DFT results

| crystal | space group | system | functional | remark | result | measured |
|---|---|---|---|---|---|---|
| ZrNi2Sn | P63/mmc | (10-10) surface, 11.0 Å film | HSE06 hybrid DFT | - | work function φ 3.56 eV | - |
| ordered Mg₀.₈Zn₀.₂Ag | P4/mmm, no. 123 | - | r²SCAN+SOC | - | DOS within ~0.2 eV of EF 0.248 states/eV per atom | - |
| Ag₅Pd₃ | Cmmm, no. 65 | indium at the silver position (site 2 of 3), substituted fraction x = 1/20 | HSE06 hybrid DFT | - | ΔE_sub -1.47 eV | - |
| (001) Mo₈WNb₃ surface | Immm, no. 71 | 14.2 Å thick film | HSEsol | - | work function φ 4.18 eV | - |
| (112̄0) ordered Hg₀.₅Zn₀.₅S₀.₇₅Te₀.₂₅ surface | P3m1, no. 156 | 6.1 Å thick film | DFT-LDA | doubtful: it includes the strain energy of another functional's geometry | surface energy σ 0.29 J m⁻² | - |
| Pd2Ge3 | Pnma | - | GGA-PBEsol | - | bulk modulus B 119 GPa | - |
| L10 VIr | P4/mmm | Sb substituting for Ir, 1 in 16 | SG4 | - | ΔE_sub 0.65 eV | - |
| CaNiCN | P4/nmm | O substituting for N, 1 in 8 | MS1 | - | DOS within ~0.4 eV of EF 0.283 states/eV per atom | - |
| FrTlCl3 | Fm-3m | (110) surface, 11.7 Å film | r2SCAN meta-GGA | - | theoretical bandgap energy 1.18 eV | - |
| (001) Bi₂Sn₂Ca surface | Cmcm, no. 63 | 4.6 Å thick film | GGA-PBEsol | - | work function φ 4.11 eV | - |
| Sc2Pd2Ag | P4/mbm | Zn substituting for Pd, 1 in 12 | HSE06 hybrid DFT | - | ΔE_sub 1.29 eV | - |
| Be2CdSe3 | Fdd2 | (010) surface, 17.4 Å film | r2SCAN meta-GGA | - | theoretical smallest direct gap 2.861 eV | - |
| chalcopyrite magnesium germanium phosphide | - | bismuth at the magnesium position, substituted fraction x = 1/10 | r2SCAN meta-GGA | - | unit-cell parameter a 5.866 Å; lattice parameter c 10.41 Å; average distance from the dopant site to its 4 nearest neighbors 2.767 Å; relative change in mean atomic volume 1.538 % | - |
| (100) Bi₂CoLa₄ surface | I4/mmm, no. 139 | 5.0 Å thick film | r2SCAN meta-GGA | - | work function φ 2.82 eV | - |
| SrCa2ZnO4 | Cmcm | Ga substituting for Zn, 25% Ga | HSE06 hybrid DFT | - | theoretical widest DOS gap near the Fermi level EF 4.093 eV; theoretical energy separation between the highest filled and lowest empty states 0.000 eV | - |
| AlZn₈Mg₃ | Cm, no. 8 | neutral aluminum-on-magnesium antisite defect (next to 1 Al, 3 Mg and 12 Zn), 36-atom host supercell | HSE06 hybrid DFT | - | DOS within ~0.4 eV of EF 0.256 states/eV per atom | - |
| (010) RuTiSi surface | Pnma, no. 62 | 7.9 Å thick film | HSE06 hybrid DFT | doubtful: it includes the strain energy of another functional's geometry | surface energy σ 2.87 J m⁻² | - |
| (100) Ni₄Ir surface | I4/m, no. 87 | 8.4 Å thick film | r2SCAN meta-GGA | doubtful: it includes the strain energy of another functional's geometry | surface energy σ 2.63 J m⁻² | - |
| ordered CdS₀.₂Se₀.₈ | I4̄, no. 82 | neutral interstitial copper atom, 30-atom supercell, elemental reference states | r²SCAN+D3(BJ)-ATM | doubtful: it includes the strain energy of another functional's geometry | formation energy 2.01 eV | - |
| Al₈Rh | I4/mmm, no. 139 | - | OFR2 | doubtful: it includes the strain energy of another functional's geometry | formation energy per atom -0.22 eV/atom | - |
| MgZn2O3 | I4/mmm | Al substituting for Zn, 10% Al | SG4 | - | theoretical widest DOS gap near the Fermi level EF 1.356 eV; theoretical energy separation between the highest filled and lowest empty states 0.000 eV | MgZn2O3 (alloy, P63mc): band gap = 3.99 eV (film, optical transmission) |
| La4BiAs2 | P21/m | Al substituting for As, 1 in 8 | r2SCAN meta-GGA | - | unit-cell parameter a 4.464 Å; cell parameter along the b axis 14.61 Å; lattice parameter c 7.550 Å; average distance from the dopant site to its 6 nearest neighbors 3.113 Å; relative change in mean atomic volume 1.014 % | - |
| Cr3PdN | R-3m | Sn substituting for Pd, 1 in 7 | r2SCAN meta-GGA | not the ground state; doubtful | DOS within ~0.4 eV of EF 1.095 states/eV per atom | - |
| niobium digermanide (NbGe₂) | P6₄22, no. 181 | neutral germanium-on-niobium antisite defect, 27-atom cell, Ge-rich growth conditions | PET-OMAD-S (machine-learned potential) | - | formation energy 2.31 eV | - |